Calculated properties

r2SCAN predicts that orthorhombic ordered Hf₀.₂₅Zr₀.₇₅N (space group Cmmm, no. 65) has a DOS within ~0.2 eV of EF of 0.317 states/eV per atom.

PET-OMat-S (machine-learned potential) gives tetragonal Al₈Fe₄Th (space group I4/mmm, no. 139) a single-crystal elastic constant C44 of 63.17 GPa, a ν_VRH of 0.222, a polycrystalline P-wave velocity of 6.347 km s⁻¹, a polycrystalline shear wave velocity of 3.795 km s⁻¹ and a θD^el of 507.0 K.

LDA predicts that YScInN3 (space group Cm) has a theoretical lowest direct bandgap of 1.213 eV.

PET-OMAD-S (machine-learned potential) predicts that orthorhombic W₅Nb (space group Cmmm, no. 65) has a bulk elastic modulus of 269 GPa.

PBEsol gives Mn2CoNi (space group Pmmm) a ΔHf of 0.0 eV atom⁻¹.

r2SCAN predicts that rutile WO2 (space group P42/mnm) has an atomic volume of 11 Å³/atom. Measurements on WO2 (P21/c) find a volume of 11.09 Å³/atom (diffraction).

PBE gives tetragonal ordered CuIn₀.₅Ga₀.₅Se₂ (space group I4̄2m, no. 121) (ε_[001] = +1.5%, uniaxial) a ΔE vs. the undeformed cell of 0.687 meV/atom and a uniaxial stress σ (positive in tension) of 0.644 GPa.

revPBE gives rhombohedral Sn₂CuPdNi₄ (space group R3̄m, no. 166) a ΔHf of -0.1 eV atom⁻¹.

LDA gives orthorhombic Al₃CoRu₂ (space group Pmmm, no. 47) a ΔHf of -0.7 eV atom⁻¹.

PBE gives TiVO3 (space group R3c) (-0.8% biaxial strain in the (11-20) plane) an atomic volume of 10 Å³/atom.

PET-MAD-S 1.6 (machine-learned potential) predicts that tetragonal Pb₃PtSe₃Te (space group P4/mmm, no. 123) has a single-crystal elastic constant C44 of 15.81 GPa, a ν_VRH of 0.287, a polycrystalline P-wave velocity of 3.128 km s⁻¹, a polycrystalline shear wave velocity of 1.708 km s⁻¹ and a θD^el of 187.9 K.

PBE gives tetragonal ordered CuGa₀.₅Al₀.₅Se₂ (space group I4̄, no. 82) (ε_[100] = +3%, uniaxial) a theoretical band-gap energy of 0.5 eV. Measurements on unstrained CuGa0.5Al0.5Se2 (alloy) find a band gap of 2.21 eV (single crystal, 10 K, from A exciton series, wavelength-modulated reflectivity).

AM05 predicts that zinc-blende Si₀.₅Ge₀.₅ has a polycrystalline shear modulus in the Voigt-Reuss-Hill approximation of 56.85 GPa, a modulus of elasticity (Hill average) of 137.9 GPa and a ΔE (vs. Pmc21 phase) of 7.65 meV/atom.

MACE-MPA-0 (machine-learned potential) gives rhombohedral BiAg₃O₃ (space group R3c, no. 161) a polycrystalline shear modulus in the Voigt-Reuss-Hill approximation of 5.59 GPa, a modulus of elasticity (Hill average) of 15.50 GPa, a single-crystal elastic constant C11 of 31.73 GPa, a single-crystal elastic constant C12 of 13.40 GPa, a single-crystal elastic constant C13 of 21.98 GPa and a single-crystal elastic constant C33 of 27.25 GPa.

PBE predicts that rhombohedral ordered Ge₀.₂₅Si₀.₇₅ (space group R3m, no. 160) (+4.5% (0001) biaxial strain, out-of-plane dimension fixed) has a theoretical lowest direct bandgap of 0.280 eV.

PBE+D3(BJ) predicts that trigonal GeSe₂ (space group P3̄m1, no. 164) (with the lattice vectors of TiSe₂) (remark: doubtful) has a mean Fermi velocity ⟨vF⟩ of 4.358 10⁵ m/s.

MACE-MPA-0 (machine-learned potential) predicts that cubic Co₂ZnSe₄ (space group Fd3̄m, no. 227) has a lowest q = 0 optical phonon frequency ν_opt (minus sign if imaginary) of 96.05 cm-1.

rev-vdW-DF2 gives PtReTe4 (space group P2/m) an atomic volume of 25 Å³/atom.

r2SCAN predicts that CdZnSSe (space group Pmm2) (+2.25% biaxial strain in the (100) plane, other dimensions held) has a lowest q = 0 optical phonon frequency ν_opt (minus sign if imaginary) of 64.02 cm-1.

PBEsol predicts that orthorhombic Al₈CuPtIr₂ (space group C222, no. 21) (ε_[001] = +2.4%, uniaxial) has an atomic volume of 16 Å³/atom.

PBE+D3(BJ) predicts that rhombohedral PbGeAs₂ (space group R3m, no. 160) has an electronic density of states at the Fermi level N(EF) of 0.156 states/eV per atom and a mean Fermi velocity ⟨vF⟩ of 3.728 10⁵ m/s.

PBEsol predicts that hcp Zn ((112̄0) in-plane biaxial strain of +0.75%) has a unit cell dimension a of 2.622 Å, a c-axis lattice parameter of 4.807 Å, a crystallographic density Dx of 7.625 g cm⁻³, a mean distance to the closest neighbouring atom of 2.602 Å, a shortest Zn nearest-neighbour distance of 2.602 Å and a distance from Zn to its farthest first-shell neighbor of 2.844 Å. Experiment gives unstrained Zn (P63/mmc) a density of 7130 kg/m³ (293 K). Experiment gives unstrained Zn (hex, P63/mmc) a = 2.66 Å.

PET-OMat-S (machine-learned potential) gives tetragonal TiZnCu₂S₄ (space group I4̄, no. 82) (remark: without LO-TO splitting) a highest Γ-point phonon frequency of 390 cm-1.

PBEsol gives triclinic ordered AgMg₀.₅Hg₀.₅AsS₃ (space group P1, no. 1) a direction-averaged hole mass mh (harmonic mean) of 0.877 m_e.

MACE-MPA-0 (machine-learned potential) gives 4H hexagonal Ag (initially P63/mmc) an atomic volume of 18 Å³/atom. Experiment gives it a volume of 18.04 Å³/atom (diffraction).

HSE06@PBE gives matlockite-type BaFCl (ε_[110] = +0.5%, uniaxial) a theoretical band-gap energy of 6.9 eV.

PBEsol gives SrHfMn2Ga10 (space group Pmmm) (+2.4% biaxial strain in the (001) plane, other dimensions held) a DOS within ~0.4 eV of EF of 0.634 states/eV per atom.

PBE+D3(BJ) gives tetragonal ordered Al₀.₅Ga₀.₅N (space group P4/mmm, no. 123) (ε_[110] = -0.5%, uniaxial) an atomic volume of 9 Å³/atom.

RPBE+U predicts that orthorhombic ordered Sr₀.₅Ca₀.₅TiO₃ (space group Cmmm, no. 65) ((001) in-plane biaxial strain of +1%) has an atomic volume of 12 Å³/atom.

HSE06 predicts that cubic CeBaNaAsO₆ (space group F4̄3m, no. 216) (-4.5% (001) biaxial strain, out-of-plane dimension fixed) has a theoretical band-gap energy of 4.3 eV.

PBE gives HfZr3O8 (space group I-42m) (-1.2% biaxial strain in the (001) plane) an atomic volume of 11 Å³/atom.

PET-OMat-S (machine-learned potential) gives monoclinic ordered In₀.₅Ga₀.₅N (space group Cm, no. 8) an atomic volume of 14 Å³/atom.